Computed values

compound	space group	system	theory	volume per atom [Å³/atom]	experiment
hexagonal Ga1 Hf1 Pt2	P63/mmc	+0.75% isotropic strain within the (11-20) plane	DFT-HSE06	17	-
YZrIr2Al	I-4m2	-2.4% uniaxial strain along [001]	DFT-r2SCAN	20	-
hexagonal Ba1 Ni1 Se3	P63/mmc	-	DFT (LDA)	23	-
rhombohedral C2 Hf1 Mo1	R3m	-	mBEEF	11	-
orthorhombic ordered AlP0.4As0.4Sb0.2	Imm2	-	DFT-PBEsol	23	-
2H-tungsten(IV) selenide	-	-	rev-vdW-DF2	21	volume = 20.15 Å³/atom (diffraction)
tetragonal Ag1 As3 Au4 Ba2	P-4m2	-	DFT-HSE06	23	-
rhombohedral Al4 Cd1 N4 Te1	R3m	-	DFT-HSE06	14	-
orthorhombic Co2 Fe1 Ge8 Ni1	Immm	-	r2SCAN+rVV10	17	-
MgBiSbF12	P1	-	rVV10	14	-
InHgF3	Pm-3m	-	vdW-DF-cx	18	-
Rb2KPdCl5F	Cm	-	DFT-r2SCAN	27	-
trigonal C1 Hf2	P-31m	-	r2SCAN+SOC	16	-
cubic beryllium telluride (BeTe)	F-43m	-0.75% axial strain in the [110] direction	PBEsol+D3(BJ)+SOC	21	-
MnF2Cl2	P2/c	at 4.5 GPa	vdW-DF2	17	-
trigonal Ag2 Ba1 Mg1 O8 V2	P-3	-	DFT-HSE06	14	-
triclinic ordered Cd0.5Hg0.5C2N2Se1.5S0.5	P1	-	DFT-PBEsol	23	-
hexagonal Ba1 Ge2 Sn3	P6/mmm	-	r2SCAN+SOC	28	-
tetragonal Au2 Mo3	I4/mmm	-	DFT-r2SCAN	16	-
monoclinic As1 Ba4 Bi1 Hg2 Sb2	Pm	-	PET-MAD-S 1.6 (machine-learned potential)	37	-
Nb4B2SnO	P-6m2	-	DFT-HSE06	14	-
cubic Al2 Ca1 La1	Fm-3m	-	DFT-PBEsol	26	-
tetragonal Cu2 Ge2 Sr1	I4/mmm	-	PET-OMat-S (machine-learned potential)	19	-
hexagonal Cs1 S2 Sc1	P63/mmc	-4.5% axial strain in the [1-100] direction	DFT-PBEsol	24	-